## C4H8N10O8 in P-1
LDA results
V/N: 8.7 A^3/atom
measured: volume 9.79 Å³/atom (296 K, diffraction)

## SrNiSO6 in P312, +1% biaxial strain in the (0001) plane
r2SCAN results
V/N: 11.6 A^3/atom

## CaMgCu2P2 in P-3m1
LDA results
N(E) within ~0.2 eV of EF: 0.086 states/eV per atom

## TaAg2Al2Ge in I4/mmm, on the lattice of TaNi2Al2Ge
r2SCAN results
N(E) within ~0.4 eV of EF: 0.436 states/eV per atom